DFT results

According to PET-OMAD-S (machine-learned potential), CsCl-type ruthenium monoaluminide (external pressure of 3 GPa) has a longitudinal acoustic velocity (polycrystalline average) of 6.587 km s⁻¹, a shear sound speed (polycrystalline) of 3.553 km s⁻¹ and a Debye temperature from elastic constants of 502.6 K.
At the PBEsol on HSE06 bands with spin–orbit coupling level, magnesium monoxide (-1.2% biaxial strain parallel to (111)) shows a mean mobility of electrons over crystal directions at 300 K of 308.7 cm² V⁻¹ s⁻¹, an average electron mobility in the strained plane at 300 K of 306.6 cm² V⁻¹ s⁻¹ and an electron mobility perpendicular to the strained plane at 300 K of 312.9 cm² V⁻¹ s⁻¹. Measurements on unstrained MgO (Fm-3m) find an electron mobility of 10 cm²/(V s).
At the PBEsol level, Al2 N3 Sc1 (space group I-4m2) shows a mean atomic volume of 12 Å³ per atom.
According to GW (G₀W₀@PBEsol), half-Heusler lithium zinc nitride has a computed bandgap energy of 1.5 eV. In the lab, it shows a band gap of 1.91 eV (at an unstated temperature).
At the PBEsol level, famatinite-type In0.25Ga0.75P shows a mean atomic volume of 21 Å³ per atom.
According to PBEsol on HSE06 bands with spin–orbit coupling, c-boron monophosphide (under uniaxial strain of +0.8% in the [001] direction) has a mean mobility of electrons over crystal directions at 300 K of 1635 cm² V⁻¹ s⁻¹, an electron mobility parallel to the applied stress at 300 K of 2300 cm² V⁻¹ s⁻¹, an electron mobility μe at 300 K averaged over directions normal to the stress axis of 1303 cm² V⁻¹ s⁻¹, a Tr(μh)/3 at T = 300 K of 1460 cm² V⁻¹ s⁻¹, a hole mobility along the stress direction at 300 K of 1771 cm² V⁻¹ s⁻¹ and a mean transverse hole mobility μh (⊥ loading axis, T = 300 K) of 1305 cm² V⁻¹ s⁻¹. Experiment gives unstrained BP (sphalerite, low-temperature, F-43m) a hole mobility of 70 cm²/(V s) (298 K). Experiment gives unstrained BP (zincblende, F-43m) an electron mobility of 40 cm²/(V s) (300 K, approximate).
According to r2SCAN, Ge1 Mo1 Si1 (space group P4/nmm) has a bulk modulus B of 193 GPa.
At the HSE06@PBE level, cubic sodium tetraselenoantimonate shows a computed bandgap energy of 2.0 eV.